| Crystal | Space group | Case | Theory | Remark | Result | lab value |
|---|---|---|---|---|---|---|
| zinc blende AlAs | - | -2.4% uniaxial strain along [001] | PBE | without LO-TO splitting | maximum zone-center phonon frequency (no LO-TO splitting) 350 cm^-1 | unstrained AlAs (zinc blende, F-43m): highest zone-centre phonon = 363 cm⁻¹ (Raman) |
| A15 Nb3Al | - | -3% biaxial strain in the (001) plane, other dimensions held | PBEsol | - | density of states N(E) averaged over approximately EF ± 0.2 eV 1.206 states/eV per atom; strain-induced change in total energy 39.33 meV atom⁻¹; direction-averaged in-plane stress σip (positive for tension) -13.82 GPa | - |
| willemite-II Si3N4 | I-43d | +3% biaxial strain in the (001) plane, other dimensions held | PBE | without LO-TO splitting | maximum zone-center phonon frequency (no LO-TO splitting) 841 cm^-1 | unstrained Si3N4 (P63/m): highest zone-centre phonon = 1047 cm⁻¹ (Raman) |
| stannite Cu2HgSiTe4 | I-42m | - | PET-OMAD-S (machine-learned potential) | - | enthalpy of formation -0.07 eV/atom | - |
| SiSe2 | Ibam | at 8 GPa | HSE06@PBE | - | theoretical lowest direct band-gap energy E_dir 2.061 eV | - |
| VNbSe4 | P2_1/c | - | r2SCAN | - | density of states N(E) averaged over approximately EF ± 0.4 eV 0.431 states/eV per atom; spin polarization around the Fermi energy 77.34 % | - |
| MnPd | P4/mmm | - | PBEsol | - | enthalpy of formation -0.16 eV/atom | - |
| ordered LiTa0.5Nb0.5O3 | C2 | - | PBE | - | enthalpy of formation -2.63 eV/atom | - |
| MoWN2 | P4/mmm | - | SevenNet-l3i5 (machine-learned potential) | - | lowest ω_opt(Γ) (< 0 if imaginary) -342.3 cm^-1 | - |
| GeSi2O6 | C222 | - | PBE | - | cell parameter a 5.167 Å; length of lattice vector b 9.104 Å; unit cell dimension c 5.698 Å; D_calc 2.785 g/cm^3; ⟨dNN⟩ 1.637 Å | - |
| antiperovskite MgCCo3 | Pm-3m | spins ferromagnetic | PBEsol | - | density of states N(E) averaged over approximately EF ± 0.4 eV 0.906 states/eV per atom; spin polarization around the Fermi energy -27.78 %; maximum atom-resolved spin moment 0.387 μ_B | - |
| TaSiGe2 | P3m1 | - | PBEsol | - | theoretical bandgap 0.00 eV | - |